DFT results

| formula | symmetry | theory | net spin moment [Bohr magnetons per atom] | expt. |
|---|---|---|---|---|
| FePd₃ | Pmmn | r2SCAN | 1.06 | FePd3 (Pm-3m): saturation moment per atom 1.147 μB (experimental moment per unit cell) |
| ordered Cd₀.₅Zn₀.₅HfN₂ | P3m1 | r²SCAN+rVV10 | 0.00 | - |